Simulation summary

Fe₂Co₃Ge in P3̄m1
functional: PBEsol
wavenumber of the lowest-lying optical phonon at the Brillouin zone centre (negative if imaginary): 157.4 cm-1

CoPtNi₂(100) surface in I4̄m2, 3.6 Å thick film
functional: r2SCAN
magnetic moment per atom: 1.05 μB per atom

SrCoRh₄P₂ in Immm
functional: PBEsol
volume per atom: 14.8 Å³ per atom

Sc4Ge2Sb in I-42d, Ga substituting for Sb, 1 in 4
functional: r2SCAN
mean density of states in a window of roughly ±0.4 eV centred on E_F: 0.655 states/eV per atom

K₅PdO₂Br in P4/mmm, Sr atom occupying a K lattice site (10-fold site), 1 in every 20 substituted
functional: SevenNet-l3i5 (machine-learned potential)
ΔE_sub: -0.38 eV

YGeS in I4/mmm, Si substituting for Ge, 1 in 10
functional: r2SCAN
ΔE_sub: 0.24 eV

Y₃ZnAl₂ in P4/mmm, Si atom occupying an Al lattice site, 1 in every 8 substituted
functional: r2SCAN
mean density of states in a window of roughly ±0.4 eV centred on E_F: 0.491 states/eV per atom

Cs₂CuAuCl₂Br₄ in I4/mmm
functional: r2SCAN
lattice constant a: 7.582 angstrom
length of lattice vector c: 11.00 angstrom

AlNbO4 in P2, Ta substituting for Nb (site 2 of 2), 16.7% Ta
functional: B3PW91
calculated width of the largest electronic gap close to E_F: 5.179 eV
calculated highest occupied to lowest unoccupied eigenvalue gap: 5.179 eV

trigonal barium silicide, neutral C in an interstitial position, 27-atom supercell
functional: PBEsol
mean density of states in a window of roughly ±0.4 eV centred on E_F: 0.394 states/eV per atom

MgZrIrIn(110) surface in F4̄3m, 9.3 Å thick film
functional: optB86b-vdW
remark: doubtful: it includes the strain energy of another functional's geometry
surface energy γ: 1.67 J m⁻²

MgLaPd in P6̄2m
functional: PET-MAD-S 1.6 (machine-learned potential)
heat of formation: -0.68 eV per atom

tetraberyllium boride (Be₄B) in P4/nmm, (100) facet, 6.7 Å thick film
functional: rev-vdW-DF2
calculated VBM–CBM gap: 0.00 eV

Li4SnO4 in Cmcm
functional: evGW0@r²SCAN
calculated VBM–CBM gap: 5.50 eV

ordered Sc₀.₂In₀.₄Ga₀.₄N in R3m, neutral F in an interstitial position, 30-atom cell, μ_i = μ_i(pure element)
functional: SevenNet-0 (machine-learned potential)
formation enthalpy: -0.87 eV

TiV₂Ir(110) surface in F4̄3m, 4.3 Å thick film
functional: r²SCAN+D3(BJ)-ATM+SOC
work function: 4.42 eV

ordered Mg₀.₅Hg₀.₅I(112̄0) surface in R3̄m, 6.1 Å thick film
functional: HSE06
EA: 2.46 eV

La₂Ni₃MnGe₄ in P4̄m2
functional: PBEsol+DMFT
largest lasting magnetic moment of any d shell in the paramagnetic regime: 3.197 Bohr magnetons
instantaneous d-shell moment (maximum over sites): 3.433 Bohr magnetons

Ag₂In in P6̄m2, Zn atom occupying an In lattice site (site 1 of 3), 1 in every 16 substituted
functional: PBEsol
remark: doubtful
mean density of states in a window of roughly ±0.4 eV centred on E_F: 0.250 states/eV per atom

chalcopyrite cadmium germanium diarsenide
functional: HSE06
lattice constant a: 5.985 angstrom
length of lattice vector c: 11.31 angstrom
observed: a = 5.946, c = 11.213 Å

Co₂PtNi₃Al₆(100) surface in P2/m, 6.1 Å thick film
functional: PBEsol
surface energy γ: 1.95 J m⁻²

YScIr in P-62m, (10-10) surface, 12.2 Å film
functional: HSE06
mean density of states in a window of roughly ±0.2 eV centred on E_F: 0.733 states/eV per atom

YAlSi, (110) film, about 7 Å thick (on the ordered crystal's own axes), with Cd for the outermost Al
functional: r2SCAN
work function: 3.95 eV

ScTi₃(001) surface in Pmmn, 15.7 Å thick film
functional: LDA
mean density of states in a window of roughly ±0.2 eV centred on E_F: 1.400 states/eV per atom

Ba₂ScPd₄Sb₃ in P4̄m2, neutral missing Pd atom (site 2 of 3), 30-atom supercell
functional: optB88-vdW
mean density of states in a window of roughly ±0.4 eV centred on E_F: 0.569 states/eV per atom

Sr4Zn3Ga in Pmm2, neutral Ga vacancy, 32-atom cell
functional: HSE06
mean density of states in a window of roughly ±0.4 eV centred on E_F: 0.686 states/eV per atom

Cu2Al in Cmcm, (001) surface, 4.2 Å film
functional: mBEEF
work function: 4.89 eV

Sb4SiSe8 in F-43m
functional: TPSSh
calculated VBM–CBM gap: 1.07 eV

V₃SiC(001) surface in Pnma, 22.2 Å thick film
functional: r2SCAN
work function: 4.28 eV

Fe₂Pd₈Sb(100) surface in C2/m, 6.7 Å thick film
functional: PBEsol
work function: 4.56 eV

Ti₆In₂N(111) surface in Fm3̄m, 4.8 Å thick film
functional: r2SCAN
average nearest-neighbour interatomic distance: 2.238 angstrom
geometric slab thickness excluding atomic radii: 2.947 angstrom
shortest interatomic distance: 2.029 angstrom

YbHg2 in P6/mmm, La substituting for Yb, 1 in 12
functional: vdW-DF2
mean density of states in a window of roughly ±0.4 eV centred on E_F: 0.591 states/eV per atom